We ran PBEsol on ScInN2 (P4/mmm) and found that its electron effective mass m* is 0.11 mₑ.
When AgLaNCl (R3m) is calculated with PBE, the electron effective mass m* is 0.36 mₑ.
When cubic K2SiF6 (Fm-3m) (-1.6% uniaxial strain along [001]) is calculated with BLYP, the electron effective mass m* is 0.55 mₑ.
When monoclinic Pb3Ti2SnO9 (Pm) (+2.25% biaxial strain in the (001) plane, other dimensions held) is calculated with PBEsol (remark: doubtful), the electron effective mass m* is 4.62 mₑ.
When orthorhombic GaAlN2 (Pmc21) (-3% uniaxial strain along [010]) is calculated with PBEsol, the electron effective mass m* is 0.25 mₑ.
We ran r2SCAN+D3(BJ) on Ga5P2As3 (Imm2) and found that its electron effective mass m* is 0.09 mₑ.
When monoclinic SiGe3O8 (C2) (-2.4% biaxial strain in the (010) plane) is calculated with GLLB-SC, the electron effective mass m* is 0.57 mₑ.
When hexagonal GaN (P63/mmc) is calculated with optB88-vdW, the electron effective mass m* is 0.19 mₑ. When GaN (wurtzite, P63mc) is measured, the electron mass is 0.23 m_e (infrared spectroscopy).
We ran GFN1-xTB (tight binding) on monoclinic GeSi2 (Cm) (+0.75% uniaxial strain along [001]) (remark: doubtful: the gap is so narrow that the bands may be inverted) and found that its electron effective mass m* is 0.31 mₑ.
When tetragonal Zn4GeSiO8 (I-4) (-1% uniaxial strain along [110]) is calculated with r2SCAN, the electron effective mass m* is 0.32 mₑ.
When tetragonal TiSiO4 (I-4) (+1% biaxial strain in the (110) plane, other dimensions held) is calculated with PBE (remark: doubtful: differences from other cells or methods may come from unequal k-meshes, smearings or other settings), the electron effective mass m* is 4.09 mₑ.
When tetragonal KLaGeO4 (P4/nmm) is calculated with mBJ, the electron effective mass m* is 0.47 mₑ.
We ran PBE on monoclinic YScGa2O6 (P21/c) and found that its electron effective mass m* is 0.39 mₑ.
We ran GFN1-xTB (tight binding) on trigonal W3MoSSe7 (P3m1) (+1% biaxial strain in the (0001) plane) and found that its electron effective mass m* is 0.69 mₑ.
When Na2H2BiI (Pm) is calculated with PBE, the electron effective mass m* is 0.15 mₑ.
We ran LDA on cubic AgTaO3 (Pm-3m) and found that its electron effective mass m* is 0.33 mₑ.
We ran rSCAN on orthorhombic GaVO4 (Cmmm) and found that its electron effective mass m* is 0.82 mₑ.
When spinel CdGa2O4 (Fd-3m) is calculated with optB88-vdW, the electron effective mass m* is 0.19 mₑ.
We ran PBE on monoclinic As4O4SeTe (C2/m) (remark: doubtful: the gap is so narrow that the bands may be inverted) and found that its electron effective mass m* is 0.32 mₑ.
When a sheet of GeSb2Se2Te2 (+1.2% biaxial strain in its plane) is calculated with rev-vdW-DF2, the electron effective mass m* is 0.10 mₑ.
We ran PBE on GeSi3O8 (C2/m) (+1% biaxial strain in the (001) plane) and found that its electron effective mass m* is 0.41 mₑ.
We ran TPSS on AgAu3O2 (R-3m) (+0.75% biaxial strain in the (0001) plane) and found that its electron effective mass m* is 0.78 mₑ.
When trigonal GeSi5C6 (P3m1) (+1.5% uniaxial strain along [11-20]) is calculated with PBEsol, the electron effective mass m* is 0.42 mₑ.
We ran GFN1-xTB (tight binding) on monoclinic HfTi3O8 (C2/m) (remark: doubtful) and found that its electron effective mass m* is 1.30 mₑ.